Simulation summary

crystal; space group; case; method; remark; result; measured
Zn2TeSe; I-42d, tetragonal; -; r²SCAN; -; net magnetic moment μ 0.00 μ_B/atom; -
Ge2AsTe6; C2/c, monoclinic; point defect P(i); r2SCAN+rVV10; -; "effective volume of one added phosphorus atom 62.3 Å^3; net spin moment change of the simulation cell after inserting one phosphorus atom 0.00 μ_B"; -
C6O3N6; P63/m; (21-30) surface; r2SCAN+rVV10; -; γ_surf 0.13 J/m^2; -
Mo4O11; Pmc21, orthorhombic; -; r2SCAN+U; -; volume 15.5 Å³ per atom; Mo4O11 (Pna21): volume = 15.03 Å³/atom (diffraction)
Mg2Cd3TeS4; I-4m2, tetragonal; point defect N(S); the study of a defect (r2SCAN+rVV10, against HSE06's band edges, with one trapped carrier's self-interaction removed); -; "defect formation energy (DFE) with E_F at the center of the band gap, under defect-favoring growth conditions 2.10 eV; defect formation energy at mid-gap on the lowest-energy site under the most favorable growth conditions 2.10 eV"; -
(111) Mg5Zn6 surface; Cmmm, orthorhombic; -; r²SCAN; -; γ_surf 0.79 J/m^2; -
SnS2; P21/c; -; HSE; -; calculated electronic band gap 2.50 eV; SnS2 (2H, P-3m1): band gap = 2.2 eV (indirect)
Sc3O; P6322, hexagonal; -; GGA-PBEsol; -; volume 17.3 Å³ per atom; -
Nb5Se2; I4/mmm; -; vdW-DF3-opt2; -; "density ρ 7.91 g/cm^3; formation energy ΔE_cp relative to the most competing phases 17 meV per atom; density of states at the Fermi energy 0.78 per eV per atom"; -
Mn3CoSi4; R3; -; r2SCAN+rVV10; -; "largest atom-resolved magnetic moment 2.08 μ_B; J_s 0.79 T; Fermi-level spin polarization magnitude 62 %; FM stabilisation energy against the most favourable competing order 24 meV per magnetic atom"; -
Mg16Ga8AsP7N32; Cm; (110) surface; r²SCAN; -; γ_surf 1.47 J/m^2; -
V2CAs MAX phase; -; -; r²SCAN; -; "density ρ 6.66 g/cm^3; formation energy ΔE_cp relative to the most competing phases 12 meV per atom; cohesive energy per atom 5.58 eV/atom; density of states at the Fermi energy 0.59 per eV per atom"; density = 6.63 g/cm³ (theoretical density from lattice parameters)
Ta9VO25; I-4, tetragonal; point defect Ru(V); r2SCAN, against HSE06's band edges; -; "donor energy level below the bottom of the conduction band 1.46 eV; acceptor ionization energy ΔE_A from the valence band edge 2.59 eV; trap depth of the deepest defect level, relative to the nearest band edge 1.56 eV"; -
(001) B19 WIr surface; Pmma, orthorhombic; -; r²SCAN; -; γ_surf 2.69 J/m^2; -
(102) Lu2NiAg surface; P4/mmm, tetragonal; spin polarisation off; r²SCAN; -; γ_surf 1.17 J/m^2; -
Cs6K3AlSb4; P63/mmc; -; HSE; -; calculated minimum vertical gap between the valence and conduction bands 1.42 eV; -
In2SeS5; P1, triclinic; -; r2SCAN+rVV10; -; "closest approach in energy of the next band to the lowest conduction band in the vicinity of the CBM 0.18 eV; m*_e along the lightest axis 0.97 m_e; electron effective mass in the heaviest direction 9.38 m_e; abs(E_c↑ − E_c↓) 0.00 eV; energy separation to the next conduction band at the CBM 0.52 eV; minimum energy spacing between the highest and second-highest valence bands near the band edge 0.11 eV"; -
(112) NbPtSi surface; Pnma, orthorhombic; -; r²SCAN; -; E_ad (intact H2O, r2SCAN) -1.01 eV; -
Cd5Te4Se; P3m1; -; r²SCAN; -; formation energy -0.59 eV/atom; -
Sr10O(PO4)6; P3; -; HSE; -; "calculated minimum vertical gap between the valence and conduction bands 4.26 eV; calculated band gap in the presence of spin-orbit coupling 4.25 eV"; -
cubic Mg2Ge; -; -; r²SCAN; -; "density ρ 3.14 g/cm^3; formation energy ΔE_cp relative to the most competing phases -103 meV per atom; cohesive energy per atom 2.79 eV/atom"; density = 3.08 g/cm³ (antifluorite)
Y4MgN3; P63/mmc, hexagonal; -; r²SCAN; the magnetic order is undecided; net magnetic moment μ 0.08 μ_B/atom; -
AgAuAl2O4; P-6m2, hexagonal; -; r²SCAN; -; high-frequency dielectric constant ε_∞ (r2SCAN) 6.47; -
Ni5Be3; Cmmm; -; r²SCAN; -; "shear modulus G 92 GPa; elastic modulus 240 GPa"; -
FeZrI6; P-31c, trigonal; -; r2SCAN+rVV10; -; "exfoliation energy per unit area 13.6 meV/Å^2; exfoliation energy without dispersion correction 2.56 meV/Å^2"; -
Cu16Mg7FeO32; C2; -; r2SCAN+U; -; volume 11.2 Å³ per atom; -
(0001) ZrTa2AlC2 surface; P63/mmc, hexagonal; slab: large; r²SCAN; -; E_ads(F) from r2SCAN -2.46 eV; -
PbDy2Te4; P2/m; -; HSE; 4f levels left out; "calculated minimum vertical gap between the valence and conduction bands 1.68 eV; calculated band gap in the presence of spin-orbit coupling 1.35 eV"; -
ZnIn2GeN4; I-42m, tetragonal; -; r2SCAN+rVV10; -; "shear modulus G 71 GPa; elastic modulus 186 GPa"; -
(121) Zn2SnGeAs4 surface; I-4, tetragonal; -; r2SCAN+rVV10; -; γ_surf 0.86 J/m^2; -
(110) Sc4AgAlSi4 surface; P4/m, tetragonal; -; r²SCAN; -; γ_surf 1.54 J/m^2; -
ZnInGeAs3; Cm, monoclinic; -; r2SCAN+rVV10; -; bulk modulus B_0 67 GPa; -